Formula  Symmetry  Method  Result  observed
W<sub>9</sub>S<sub>16</sub> (tungsten sulfide)  Cmcm  HSE06  calculated least direct gap 1.50 eV  -
ordered Ga<sub>0.5</sub>Al<sub>1.5</sub>O<sub>3</sub>  Imm2  HSE06  calculated least direct gap 5.51 eV; density 4.30 g/cm³; energy above competing phases 12 meV/atom  Ga0.5Al1.5O3 (alloy, R-3c): band gap = 7.88 eV (film, XPS energy-loss onset)
InHf3N5  Cmcm  r2SCAN  calculated least direct gap 1.35 eV  -
HfH<sub>2</sub>TeO<sub>6</sub>  P1  HSE06  calculated least direct gap 4.76 eV  -
SrAl2C2  Pnma  r2SCAN  calculated least direct gap 1.54 eV  -
LuAcS<sub>3</sub> (lutetium actinium sulfide)  Cmcm  HSE06  calculated least direct gap 2.24 eV; calculated band gap with spin-orbit coupling 1.69 eV  -
cuprous iodide (CuI)  Pnma  HSE06+D3  calculated least direct gap 2.66 eV; calculated band gap with spin-orbit coupling 2.45 eV; density 6.10 g/cm³; energy above competing phases 21 meV/atom  CuI (F-43m): band gap = 2.95 eV; CuI (marshite, F-43m): density = 5.63 g/cm³; CuI (sphalerite, F-43m): band gap = 2.95 eV (298 K, direct)
KSnP (potassium tin phosphide)  P6<sub>3</sub>mc  HSE06  calculated least direct gap 1.47 eV; calculated band gap with spin-orbit coupling 1.46 eV  -
CaBe<sub>3</sub>O<sub>4</sub> (calcium beryllium oxide)  Pmn2<sub>1</sub>  HSE06  calculated least direct gap 6.45 eV  -
Nb<sub>4</sub>Co<sub>5</sub>Sb<sub>5</sub> (niobium cobalt antimonide)  I-4  HSE06  calculated least direct gap 1.81 eV  -
Rb<sub>2</sub>CdO<sub>2</sub> (rubidium cadmium oxide)  I4/mmm  HSE06  calculated least direct gap 3.03 eV; calculated band gap with spin-orbit coupling 3.01 eV  -
dipotassium disilicate (K<sub>2</sub>Si<sub>2</sub>O<sub>5</sub>)  P2<sub>1</sub>/c  HSE06  calculated least direct gap 6.16 eV  -
Zn<sub>5</sub>SnS<sub>6</sub> (zinc tin sulfide)  C2/m  HSE06  calculated least direct gap 2.87 eV  -
AgZnF<sub>3</sub> (silver zinc fluoride)  Pnma  HSE06  calculated least direct gap 3.65 eV; density 5.98 g/cm³; energy above competing phases -5 meV/atom  -
K<sub>2</sub>AgSbS<sub>4</sub>  I-4  r²SCAN+rVV10  calculated least direct gap 1.62 eV  -
tetragonal ScTaSi2O8  I-4m2, no. 119  r²SCAN0  calculated least direct gap 6.84 eV; calculated band gap with spin-orbit coupling 6.54 eV; density 5.57 g/cm³; energy above competing phases 35 meV/atom  -